Calculated properties

Within r²SCAN, GaAl2N3 (P31m) is found to have a lowest optical phonon frequency at Γ (imaginary shown as negative) of 200.0 cm-1, a κl,avg (300 K) of 129.8 W m⁻¹ K⁻¹, a κph(300 K) perpendicular to the c axis of 135.1 W m⁻¹ K⁻¹, a lattice thermal conductivity parallel to c (300 K) of 119.2 W m⁻¹ K⁻¹ and an average lattice thermal conductivity of the isotopically pure crystal at 300 K of 134.8 W m⁻¹ K⁻¹. Within PBEsol, LiSr₂AuO₄ (P4/mmm) is found to have a compression modulus of 97 GPa. Cd₄Zn₂SeS₃Te₂ (C2) was studied in M06-2X, where its theoretical bandgap energy equals 3.75 eV. potassium lanthanum sulfide (R3̄m) (-3% axial strain in the [11̄00] direction) was studied in r²SCAN, where its average lateral strain equals 0.861 %. Within PBEsol, 2-manganese tetraphosphide (+2% isotropic strain within the (010) plane) (remark: without LO-TO splitting) is found to have a top zone-centre optical mode of 510 cm-1. LiTlTiF₆ (P312) was studied in HSE06, where its theoretical bandgap energy equals 5.29 eV. ordered Ga₀.₅Al₀.₅N (R3m) was studied in HSE06, where its theoretical smallest valence-to-conduction band gap at the same k-point equals 4.018 eV. VTa4TiC6 (P-3m1) was studied in r²SCAN, where its density of states within about 0.4 eV of the Fermi energy equals 0.344 states/eV per atom. Within LDA, Lu₃C₂ (P3̄m1) is found to have a heat of formation of -0.38 eV per atom. Lu₃O₄Br (P4/mmm) was studied in PBEsol (remark: without LO-TO splitting), where its top zone-centre optical mode equals 567 cm-1. Within LDA, Sc₂GeSb₂Te₇ (P3̄m1) (-1% isotropic strain within the (0001) plane) is found to have a strain energy Es of 1.540 meV per atom and an average in-plane stress (σxx + σyy)/2 (tensile > 0) of -0.801 GPa. Within HSE06, MgScGa₂ (P4/mmm) (remark: without LO-TO splitting) is found to have a top zone-centre optical mode of 304 cm-1. Measurements on unstrained Mn (I-43m) find a volume of 12.20 Å³/atom (diffraction). Within r²SCAN, manganese metal (R3̄m) (+1% isotropic strain within the (0001) plane) is found to have a mean atomic volume of 10.6 Å^3/atom. potassium niobium oxide (Amm2) (-1.2% isotropic strain within the (001) plane) was studied in TASK, where its theoretical smallest valence-to-conduction band gap at the same k-point equals 3.874 eV. SrMg₂TeO₆ (R3̄) was studied in MACE-MPA-0+D3(BJ) (machine-learned potential) (remark: without LO-TO splitting), where its top zone-centre optical mode equals 720 cm-1. Al4AsSb3 (P3m1) was studied in PET-OMat-S (machine-learned potential), where its lowest optical phonon frequency at Γ (imaginary shown as negative) equals 42.03 cm-1, its κl,avg (300 K) equals 23.23 W m⁻¹ K⁻¹, its κph(300 K) perpendicular to the c axis equals 25.61 W m⁻¹ K⁻¹, its lattice thermal conductivity parallel to c (300 K) equals 18.48 W m⁻¹ K⁻¹ and its average lattice thermal conductivity of the isotopically pure crystal at 300 K equals 23.58 W m⁻¹ K⁻¹. Within PBEsol, Fe3Cu (I4/mmm) is found to have a density of states within about 0.2 eV of the Fermi energy of 1.151 states/eV per atom, a mean Fermi velocity ⟨vF⟩ of 2.370 10⁵ m/s, a spin polarization near EF of -20.40 % and a largest atomic spin magnetic moment of 2.425 μB. As measured, unstrained Cu2ZnSnSe4 (I-42m) has a volume of 22.93 Å³/atom (diffraction). copper zinc tin selenide (I4̄2m) (-1% isotropic strain within the (110) plane) was studied in r²SCAN, where its mean atomic volume equals 22.8 Å^3/atom. Within PBEsol, Ba₂CaZn₃O₃S₃ (R3) is found to have an aggregate compressional wave velocity VP of 4.665 km s⁻¹, a transverse elastic wave velocity in the polycrystal of 2.441 km s⁻¹ and a Debye temperature ΘD from the average sound velocity of 302.9 K. Within RS-DDH, BClBrI (P21/m) (at 3 GPa) is found to have a theoretical smallest valence-to-conduction band gap at the same k-point of 5.084 eV. Within SevenNet-0 (machine-learned potential), SrThCl₆ (R3̄) (remark: doubtful: it relaxed to a cell whose proportions differ from the given one's by over 8%; without LO-TO splitting) is found to have a top zone-centre optical mode of 301 cm-1. Within PBEsol, K₂SrOsO₆ (Fm3̄m) is found to have a Poisson's ratio from the Hill-averaged bulk and shear moduli of 0.322, an aggregate compressional wave velocity VP of 5.090 km s⁻¹, a transverse elastic wave velocity in the polycrystal of 2.610 km s⁻¹ and a Debye temperature ΘD from the average sound velocity of 347.9 K. HfTiSnS₆ (R3) was studied in r²SCAN+D3(BJ) (remark: without LO-TO splitting), where its top zone-centre optical mode equals 343 cm-1. GdTeF (P4/nmm) was studied in HSE06, where its theoretical bandgap energy equals 0.91 eV.